DFT results

Crystal	Symmetry	Case	Method	Volume [Å^3/atom]	experiment
ordered ZnS0.5Se0.5	Cm, #8	uniaxial [100] strain of -1%	DFT (PBEsol)	21	-
1T-NbSe2	P-3m1	-2.4% uniaxial strain along [11-20]	HSE06+D3(BJ)	20	unstrained NbSe2 (P-6m2): volume 21.56 Å³/atom (diffraction)
MnNi3Ga2	P-3m1, #164	all spins aligned parallel	DFT (PBEsol)	12	-
ordered Mg2Si0.5Ge0.5O4	F-43m, #216	(001) biaxial strain, ε = -1.5%	PET-OMAD-S (machine-learned potential)	10	-
ordered GaTe0.5Se0.5	P63mc, #186	-	r2SCAN+D3(BJ)	27	-
Sc4AsO4	I4/m	-	DFT (PBEsol)	13	-
ordered IrAl0.5Ga0.5	Fm-3m, #225	-	PET-MAD-S 1.6 (machine-learned potential)	14	-
CuAs2O6	P-1	-2.4% uniaxial strain along [010]	HSE06+D3	14	-
Ru2PdSi2	P4/mbm, #127	-	r2SCAN meta-GGA	13	-
CaC4O4	I41/amd	-	BEEF-vdW	14	-
MnNiGe	P63/mmc, #194	-	DFT (PBEsol)	12	-
scheelite-type BaWO4	I41/a, #88	initial space group I41/a	DFT (PBEsol)	16	-